1. orthorhombic Ir4 Ru1 Si5 (Cmmm, no. 65): PBEsol+DMFT largest long-lived d-shell local moment in the paramagnetic state 0.010 μB, maximum instantaneous local moment of a d shell 1.405 μB, quasiparticle mass renormalization 1.022
2. paraguanajuatite (dibismuth triselenide), +1% uniaxial strain along [11-20]: HSE06+D3 cell volume per atom 29.2 A^3/atom [observed: unstrained Bi2Se3 (R-3m): volume = 28.38 Å³/atom (diffraction)]
3. SrAgSb (P-6m2): DFT-PBEsol wavenumber of the lowest-lying optical phonon at the Brillouin zone centre (negative if imaginary) 32.42 1/cm
4. tetragonal PuSb (plutonium antimonide) (P4/mmm, no. 123): DFT (LDA) mean density of states in a window of roughly ±0.2 eV centred on EF 2.589 states/eV per atom, Fermi-surface average of vF 1.255 10⁵ m/s, spin polarization around the Fermi energy 80.27 %, maximum spin magnetic moment on a single atom 5.339 μB, structural energy difference relative to the Pm3̄m form -34.62 meV atom⁻¹ [observed: PuSb (Fm-3m): ordered moment = 0.75 μB (single crystal, for Pu, neutron diffraction)]